Crystal & Space group & System & Method & Remark & Result & measured \\
\hline
HfTiSe4 & P2_1/m & P21/m ordered phase, 25% dissimilar pairs & PBEsol+SOC & doubtful: it includes the strain energy of another functional's geometry & energy measured from that of the P21/m ordering with an unlike-pair fraction of 50% -5.055 meV atom⁻¹ & - \\
La2Au3Sb & Pmm2 & - & PET-MAD-S 1.6 (machine-learned potential) & - & V/N 25.6 Å^3/atom & - \\
MnFe2Pd2Ni7 & P4mm & - & DFT-PBEsol & - & density of electronic states g(E) within roughly 0.4 eV on either side of the Fermi level 0.808 states/eV per atom; spin polarization around the Fermi energy -41.48 %; max. atomic spin moment ms 3.449 μB & - \\
Sr2RuTaO6 & P4/mmm & uniaxial strain ε = +0.75% along [110] & SevenNet-l3i5 (machine-learned potential) & - & strain energy 0.414 meV atom⁻¹; σ_uniaxial (tensile > 0) 1.345 GPa & - \\
HgZn4S5 & R3m & - & DFT-r2SCAN & - & calculated bandgap energy 1.25 eV & - \\
4H-GaSe & - & - & PBE+D4 & doubtful: it includes the strain energy of another functional's geometry & formation energy from the elements -0.56 eV per atom & GaSe (phase not stated): formation enthalpy -146.4 kJ/mol (298 K) \\
In2NAs & P-4m2 & - & SCAN & - & V/N 21.2 Å^3/atom & - \\
ReSTe & R3m & - & rev-vdW-DF2 & - & V/N 21.2 Å^3/atom & ReSTe (F-43m): volume 21.19 Å³/atom (diffraction) \\
Cd3SeTe2 & P3m1 & uniaxial strain ε = -3.6% along [0001] & DFT (LDA) & - & frequency of the lowest Γ-point optical mode (negative values denote imaginary frequencies) 26.27 1/cm & - \\
hexagonal CdH2O2 & - & - & revTPSS & - & calculated min. direct gap 2.136 eV & - \\
Li2ScBiS4 & C2/m & - & DFT-r2SCAN & - & formation energy from the elements -1.43 eV per atom & - \\
CoNi2Si6 & Cmmm & - & DFT (LDA) & doubtful & density of electronic states g(E) within roughly 0.4 eV on either side of the Fermi level 0.155 states/eV per atom & - \\
HfPtS2Se2 & Pm & [010]–[100] shear strain: +6.75% & PBE+D3(BJ) & without LO-TO splitting & maximum zone-center phonon frequency (no LO-TO splitting) 330 1/cm & - \\
Sr2HfMnO6 & P4/mmm & uniaxial strain ε = +1.5% along [100] & DFT-PBE & not the ground state; doubtful & density of electronic states g(E) within roughly 0.2 eV on either side of the Fermi level 0.164 states/eV per atom; spin polarization around the Fermi energy 81.46 % & - \\
Sr2YNbO6 & P4/mmm & on the lattice of Sr2ScNbO6 & DFT-PBEsol & - & average nearest-neighbour interatomic distance 2.122 Å; mean Y-site bond distance (CN = 6) 2.067 Å & - \\
calcite-type TiBO3 & - & - & DFT-r2SCAN & - & density of electronic states g(E) within roughly 0.2 eV on either side of the Fermi level 0.614 states/eV per atom; spin polarization around the Fermi energy 100 %; max. atomic spin moment ms 0.923 μB & - \\
LiO4I & I4_1/a & - & MS2 & - & calculated min. direct gap 3.004 eV & - \\
MgSnSiO5 & Amm2 & uniaxial strain ε = +2.4% along [001] & rigid-ion Morse (force field) & - & V/N 11.5 Å^3/atom & - \\
GaAl3As3Bi & R3m & - & DFT-r2SCAN & - & second-order elastic constant C44 32.86 GPa; ν_VRH 0.259; longitudinal wave velocity of the polycrystalline aggregate 4.824 km/s; polycrystalline transverse sound velocity 2.751 km/s; θD from the mean sound velocity 311.5 K & - \\
brookite TiO2 & - & uniaxial strain ε = +1.5% along [010] & DFT-PBE & - & hole eff. mass (directional harmonic avg.) 1.482 m0; strain energy 1.306 meV atom⁻¹; σ_uniaxial (tensile > 0) 2.701 GPa & unstrained TiO2 (anatase, I41/amd): hole mass 0.8 m_e (298 K) \\
Nb2S5 & P2/m & at 4 GPa & SCAN & - & density of electronic states g(E) within roughly 0.2 eV on either side of the Fermi level 0.509 states/eV per atom & - \\
MgCdZn2O4 & P3m1 & - & DFT-PBE & - & density 5.131 g/cm^3; average nearest-neighbour interatomic distance 2.014 Å; unit-cell parameter a 3.354 Å; length of lattice vector c 11.01 Å; mean O-site bond distance (CN = 4) 2.062 Å & - \\
TaNbCo6 & P-6m2 & uniaxial strain ε = -1.2% along [0001] & DFT-PBEsol & - & density of electronic states g(E) within roughly 0.2 eV on either side of the Fermi level 0.944 states/eV per atom; strain energy 2.443 meV atom⁻¹; σ_uniaxial (tensile > 0) -5.392 GPa & - \\
ScGe2SbS5 & - & sheet, uniaxially strained by +2% along a shortest lattice vector & DFT (LDA) & doubtful & electron affinity 5.87 eV & - \\